According to GLLB-SC, orthorhombic FeSi₂ (-2% biaxial strain in the (010) plane) has a hole mass (harmonic mean over directions) of 0.267 m_e. In the lab, unstrained FeSi2 (Cmce) shows a hole mass of 0.9 m_e (multi-band fit to Udono's measured conductivity). According to r²SCAN+rVV10+SOC, rhombohedral BiSc₂LiO₆ (R3) has a calculated smallest direct gap of 2.837 eV. At the HSE06 level, tetragonal CoOs₄Hf₅ (P4/mmm) (+3% biaxial strain in the (001) plane, other dimensions held) (remark: doubtful) shows a density of states within about 0.2 eV of the Fermi level of 0.182 states/eV per atom. According to r²SCAN+D3(BJ), orthorhombic C₂H₆Cl₅SeTa (Cmc2₁) (+1% biaxial strain in the (001) plane) has a volume of 17.4 Å³/atom. At the r²SCAN level, rhombohedral Ge₃Si₄C₃ (R3m) (+4.5% uniaxial strain along [11-20]) shows a density of states within about 0.2 eV of the Fermi level of 0.096 states/eV per atom, an energy relative to the unstrained cell of 14.30 meV/atom and a uniaxial stress, positive in tension of 7.068 GPa. At the GGA-PBEsol level, tetragonal Ag₂SrS₂ (I4₁/amd) shows a mean electron effective mass of 0.23 m_e. At the HSE06 level, monoclinic In₂MgSe₂Te₂ (C2) (-3.6% biaxial strain in the (001) plane, other dimensions held) shows a calculated smallest direct gap of 1.810 eV, a hole mass (harmonic mean over directions) of 0.267 m_e, an energy relative to the unstrained cell of 20.48 meV/atom and a mean in-plane stress, positive in tension of -3.050 GPa. According to GGA-PBEsol, cubic NaIO₃ (Pm3̄m) has a volume of 13.9 Å³/atom. Experiment gives NaIO3 (Pna21) a volume of 14.94 Å³/atom (diffraction). At the SCAN level, monoclinic Cu₂AgNi (P2/m) (+2% biaxial strain in the (100) plane, other dimensions held) shows a density of states within about 0.2 eV of the Fermi level of 0.494 states/eV per atom, a mean Fermi velocity of 5.195 10⁵ m/s, an energy relative to the unstrained cell of 8.524 meV/atom and a mean in-plane stress, positive in tension of 6.230 GPa. At the revPBE0 level, orthorhombic PdK₂Te₂ (Cmc2₁) shows an onset of strong absorption (10 per μm) of 2.881 eV, a refractive index at 589 nm of 2.698, a refractive index at 193 nm of 1.693 and an extinction coefficient at 193 nm of 1.446. At the GGA-PBEsol level, GaAl3P3As (Pm) shows a lattice constant a of 6.755 Å, a lattice constant b of 3.900 Å, a lattice constant c of 6.755 Å, a density of 3.152 g/cm³, a mean distance to the nearest neighbour of 2.376 Å and a β of the conventional cell of 109.5 °. At the HSE06 level, Mg6Te5Se (C2/m) (+1.2% shear strain between [001] and [010]) shows a mean distance to the nearest neighbour of 2.853 Å, a shortest distance from Te to its first shell of neighbours of 2.903 Å and a longest distance from Te to its first shell of neighbours of 3.054 Å. At the TASK level, BaScAlO4 (Imma) shows a calculated smallest direct gap of 4.292 eV. At the r²SCAN level, trigonal Al₂TiLa₃O₉ (P3̄m1) (+3% biaxial strain in the (11-20) plane, other dimensions held) shows a mean distance to the nearest neighbour of 2.081 Å, a shortest distance from Al to its first shell of neighbours of 1.903 Å and a longest distance from Al to its first shell of neighbours of 1.961 Å. According to r²SCAN+SOC, trigonal ThNa₂P₂ (P3̄m1) has a mean electron effective mass of 0.67 m_e. At the HSE06 level, CuHg2GaTe4 (I-4) shows a calculated band gap of 0.56 eV. At the SOGGA level, tetragonal PtLaBa (P4/nmm) (remark: doubtful) shows a density of states within about 0.2 eV of the Fermi level of 0.990 states/eV per atom. At the r²SCAN level, Sr2PtIn3Ga4 (P-4m2) shows a volume of 23.4 Å³/atom. At the PET-MAD-S 1.6 (machine-learned potential) level, rhombohedral BiSc₂Se (R3m) shows an elastic constant C44 of 46.32 GPa, a Poisson's ratio (Hill average) of 0.265, a longitudinal speed of sound in a polycrystal of 4.201 km/s, a transverse speed of sound in a polycrystal of 2.374 km/s and an elastic Debye temperature of 274.4 K. According to PBEsol+D3(BJ), C34H16 (P21/c) (-0.75% biaxial strain in the (001) plane) has a mean electron effective mass of 1.38 m_e. At the rev-vdW-DF2 level, trigonal PtZrHfS₆ (P3m1) shows a formation energy of -1.30 eV/atom. At the HSE06 level, SrY2F8 (P4/mmm) shows a calculated band gap of 8.91 eV. At the r²SCAN level, NbSn (Pm-3m) shows a density of states within about 0.2 eV of the Fermi level of 0.821 states/eV per atom, a mean Fermi velocity of 4.771 10⁵ m/s and an energy relative to the I4/mmm structure of 204.8 meV/atom. According to GGA-PBEsol, tetragonal BiY₄S₃ (I4/mmm) has a lowest optical phonon at the zone centre (negative if imaginary) of 54.56 cm⁻¹. At the rMS-RPBEl level, tetragonal Al₂SnZnMg (I4mm) shows a density of states within about 0.2 eV of the Fermi level of 0.369 states/eV per atom. At the PET-OMat-S (machine-learned potential) level, orthorhombic SnCuAg₂Te₄ (Ama2) shows a volume of 31.7 Å³/atom. At the r²SCAN level, tetragonal W₅TaTi₂ (P4₂/mmc) shows a formation energy of 0.00 eV/atom. At the optB88-vdW level, monoclinic Ti₂FeTe₄ (C2/m) shows a calculated band gap of 0.00 eV. At the HSE06 level, rhombohedral AlGaIn₅P₇ (R3m) shows a calculated band gap of 1.47 eV. At the HSE06 level, tetragonal Ga₅Co₄Rh (P4/mmm) (+0.5% uniaxial strain along [001]) shows a density of states within about 0.2 eV of the Fermi level of 0.315 states/eV per atom, a spin polarisation near the Fermi level of -19.78 % and a largest spin moment on one atom of 1.206 μB. At the r²SCAN level, Sc5SbBi4 (Immm) shows a volume of 26.9 Å³/atom. At the MACE-MPA-0 (machine-learned potential) level, trigonal CoMnCsCl₆ (P312) shows a formation energy of -1.22 eV/atom.